Simulation summary

When Na₇O₂(PO₄) (Pna2₁) is calculated with r2SCAN, the E_form is -1.89 eV/atom.
When the potassium lead zinc oxide K₂PbZnO₄ (Pc) is calculated with r2SCAN, the net spin moment is 0.00 μB/atom.
When Mg₁₅TeSe₂S₁₂ (150) (Imm2) is calculated with r2SCAN, the surface energy per unit area is 0.44 J m⁻².
When Ge₂NbMo₂Te₅ (I4̄2m) is calculated with HSE06, the theoretical minimum direct band gap is 1.23 eV.
We ran vdW-DF-cx on SrCaN (F-43m) and found that its theoretical band-gap energy is 0.00 eV.
When the aluminum tin oxide Al₈SnO₁₄ (C2/m) is calculated with HSE06, the theoretical band-gap energy is 4.00 eV.
We ran r2SCAN on Mg₃B₂N₄ (112) (Ccce) and found that its surface energy per unit area is 0.90 J m⁻².
When CeTh7O16 (C2/m) is calculated with r²SCAN, of the electrons alone, at long wavelengths, the optical birefringence is 0.012 and the index of refraction is 2.196.
When FePd₃ intermetallic (P4/mmm) is calculated with r2SCAN (remark: the magnetic order is undecided), the maximum local magnetic moment is 3.36 μ_B, the saturation magnetization is 0.00 T, the modulus of the electron spin polarization P(EF) is 0.00 % and the magnetic energy difference ΔE = E_other − EFM (lowest-energy other order) is -1 meV per magnetic atom. Measurements on FePd3 (Cu3Au type, Pm-3m) find an ordered moment of 2.73 μB (for Fe, 300 K, neutron diffraction and magnetization). Measurements on FePd3 (Pm-3m) find a saturation moment per atom of 1.09 μB (experimental moment per formula unit).
We ran HSE06 on MgHf₂N₂Se₂ (R3̄m) and found that its theoretical minimum direct band gap is 3.29 eV.
When a neutral vacancy on the Al sublattice (V_Al) in Al₇Si₄As₇ (P3m1) is calculated with r2SCAN, the change in total supercell magnetisation on introducing a vacancy is 0.00 μ_B.
When Hf₂RuOs intermetallic (Fm3̄m) is calculated with r2SCAN, the ρ is 15.86 g/cm³, the decomposition energy (negative if stable) is -4 meV atom⁻¹, the E_coh is 7.61 eV/atom and the electronic density of states at the Fermi level N(EF) is 0.14 per eV per atom.
We ran HSE06 on ThB₂O₅ (Pmn2₁) and found that its E_form is -3.05 eV/atom.
When the mercury manganese oxide HgMnO₃ (P1̄) is calculated with r²SCAN+U, the ρ is 8.42 g/cm³ and the decomposition energy (negative if stable) is 44 meV atom⁻¹.
When TlMo3Te3 (P63/m) is calculated with r²SCAN+rVV10, the B0 is 43 GPa.
When SrCaYAgHg₂O₆ (P2₁/m) is calculated with HSE06, the theoretical minimum direct band gap is 3.06 eV.